Nb5Ir [Cmmm, No. 65]; DFT (r2SCAN); shear modulus μ: 83.8 GPa; E-modulus: 222 GPa; Poisson's ratio σ: 0.33; mass density: 10.6 g/cm³; bulk modulus: 212 GPa; universal elastic anisotropy (AU): 0.21
NaTlAl2Cl8 [R-3]; r2SCAN+rVV10; shear modulus μ: 8.6 GPa; E-modulus: 22.3 GPa; Poisson's ratio σ: 0.29; mass density: 3.02 g/cm³; bulk modulus: 17.9 GPa; universal elastic anisotropy (AU): 0.14
Co5Ni7 [Cmmm, No. 65]; DFT (r2SCAN); shear modulus μ: 105 GPa; E-modulus: 272 GPa; Poisson's ratio σ: 0.30; mass density: 9.22 g/cm³; bulk modulus: 223 GPa; universal elastic anisotropy (AU): 1.3
Zr2CuAl3 [R-3m, No. 166]; DFT (r2SCAN); shear modulus μ: 85.7 GPa; E-modulus: 209 GPa; Poisson's ratio σ: 0.22; mass density: 5.35 g/cm³; bulk modulus: 124 GPa; universal elastic anisotropy (AU): 0.07
KLi6IrO6 [R-3m, No. 166]; DFT (r2SCAN); shear modulus μ: 51.9 GPa; E-modulus: 133 GPa; Poisson's ratio σ: 0.28; mass density: 4.48 g/cm³; bulk modulus: 101 GPa; universal elastic anisotropy (AU): 0.63
LaIrGa [Pnma, No. 62]; DFT (r2SCAN); shear modulus μ: 20.5 GPa; E-modulus: 57.8 GPa; Poisson's ratio σ: 0.41; mass density: 10.6 g/cm³; bulk modulus: 109 GPa; universal elastic anisotropy (AU): 2.6
Bi3O2(PO4)2 [P-1, No. 2]; DFT (r2SCAN); shear modulus μ: 43.0 GPa; E-modulus: 107 GPa; Poisson's ratio σ: 0.25; mass density: 7.17 g/cm³; bulk modulus: 68.5 GPa; universal elastic anisotropy (AU): 0.50
Nb3Mo [Fm-3m, No. 225]; DFT (r2SCAN); shear modulus μ: 28.2 GPa; E-modulus: 80.7 GPa; Poisson's ratio σ: 0.43; mass density: 9.00 g/cm³; bulk modulus: 197 GPa; universal elastic anisotropy (AU): 4.3 [measured: Nb0.75Mo0.25 (alloy, Im-3m): bulk modulus 188.8 GPa (298 K, ultrasonic pulse superposition)]
Al12Si [Im-3]; DFT (r2SCAN); shear modulus μ: 30.7 GPa; E-modulus: 81.6 GPa; Poisson's ratio σ: 0.33; mass density: 2.71 g/cm³; bulk modulus: 79.5 GPa; universal elastic anisotropy (AU): 0.01
Ba2SrCa3Te6 [C2/m, No. 12]; r2SCAN+rVV10; shear modulus μ: 22.7 GPa; E-modulus: 56.5 GPa; Poisson's ratio σ: 0.25; mass density: 4.75 g/cm³; bulk modulus: 37.3 GPa; universal elastic anisotropy (AU): 0.91
BiCu2O2(PO4) [Pnma, No. 62]; DFT (r2SCAN); shear modulus μ: 46.8 GPa; E-modulus: 123 GPa; Poisson's ratio σ: 0.31; mass density: 6.44 g/cm³; bulk modulus: 105 GPa; universal elastic anisotropy (AU): 0.73
Mg3RhGa [Cmcm, No. 63]; DFT (r2SCAN); shear modulus μ: 38.8 GPa; E-modulus: 99.8 GPa; Poisson's ratio σ: 0.29; mass density: 4.55 g/cm³; bulk modulus: 77.6 GPa; universal elastic anisotropy (AU): 0.29